Calculated properties

- cubic NbMoF6 (Fm-3m, No. 225): HSE12s magnetic moment 0.12 μB/atom
- MnFe4Pt3Pd4 (Pmmm), on the lattice of MnFe4Pt3Ni4: rMS-RPBEl magnetic moment 1.50 μB/atom
- tetragonal Mn8Cr (I4/mmm, No. 139): MS1 (remark: doubtful) magnetic moment 0.55 μB/atom
- orthorhombic Zr4TiAl3 (Fmmm, No. 69): optPBE-vdW magnetic moment 0.09 μB/atom
- cubic TiFe4Ir (F-43m, No. 216), -2.4% strain applied along the [001] axis: PBEsol magnetic moment 1.11 μB/atom
- tetragonal CrPt5 (P4/mmm, No. 123), +1% (001) biaxial strain: WC (remark: doubtful) magnetic moment 0.10 μB/atom
- tetragonal CoPt3 (P4/nmm, No. 129): PBEsol magnetic moment 0.54 μB/atom; vs lab value: Co0.25Pt0.75 (Pm-3m): saturation moment per atom 0.61 μB
- hexagonal CeZnGe (P63/mmc, No. 194): HSE06 magnetic moment 0.50 μB/atom
- CuCo4Ni3 (C2/m): r²SCAN magnetic moment 1.16 μB/atom
- cubic RuAu7 (Fm-3m, No. 225), lattice fixed to that of RuIr7: HSE06 magnetic moment 0.00 μB/atom
- tetragonal Cu2MnHfS4 (I-42m, No. 121), +2% biaxial strain parallel to (010), zero out-of-plane strain: vdW-DF-C09 magnetic moment 0.00 μB/atom
- RuCo3Pt2Ni2 (P-4m2), at 4 GPa: HSE06 magnetic moment 1.34 μB/atom
- tetragonal EuCuSF (P4/nmm, No. 129), +1% strain applied along the [001] axis: LDA magnetic moment 1.75 μB/atom
- tetragonal Ti2MnPd2CoAl2 (P-4m2, No. 115): PBEsol+SOC (remark: doubtful) magnetic moment 0.02 μB/atom
- tetragonal Co3Ni4 (I4/mmm, No. 139): r²SCAN magnetic moment 1.17 μB/atom
- NpFe2Si2 (I4/mmm), +4.5% biaxial strain in the (001) plane, other dimensions held: PBEsol+SOC (remark: doubtful) magnetic moment 0.00 μB/atom
- tetragonal Pu3Pb (P4mm, No. 99): rev-vdW-DF2 magnetic moment 0.00 μB/atom
- cubic Mn2CoAl (F-43m, No. 216), +0.75% (110) biaxial strain: PBEsol (remark: doubtful) magnetic moment 0.50 μB/atom; vs lab value: unstrained Mn2CoAl (inverse Heusler, F-43m): saturation moment per atom 0.5 μB
- trigonal Ni3RhPt2 (P3m1, No. 156): rMS-RPBEl magnetic moment 0.55 μB/atom
- HfZrIrCo (F-43m): r2SCAN+rVV10 (remark: not the ground state) magnetic moment 0.44 μB/atom
- monoclinic Mo2Ru7Co3 (Pm, No. 6): HSE06 magnetic moment 0.48 μB/atom
- D019 Ni3In: LDA magnetic moment 0.09 μB/atom
- D019 WCo3 (P63/mmc, No. 194), -2.4% (0001) biaxial strain: HSE06 magnetic moment 0.63 μB/atom
- orthorhombic Mg2CrAsO6 (Cmcm, No. 63): r²SCAN magnetic moment 0.00 μB/atom
- cubic Ba4Fe (Pm-3m, No. 221): LDA magnetic moment 0.37 μB/atom
- cubic MnIrCoSn (F-43m, No. 216): LDA magnetic moment 1.25 μB/atom
- orthorhombic FePd2Se2 (Ibam, No. 72): EV93 magnetic moment 0.14 μB/atom
- TiMnPtIn (F-43m): HSE06 (remark: doubtful) magnetic moment 0.82 μB/atom
- tetragonal Cr5Ir (P4/mmm, No. 123): MS2 (remark: doubtful: the run may have ended in a false, metastable or unconverged electronic or spin state) magnetic moment 0.48 μB/atom
- cubic Laves phase LaFe2: PBEsol magnetic moment 1.12 μB/atom
- monoclinic Fe2Mn (C2/m, No. 12), +1.5% strain applied along the [010] axis: HSE06 magnetic moment 0.00 μB/atom
- Li3RhO4 (I4/mmm): HSE06 magnetic moment 0.27 μB/atom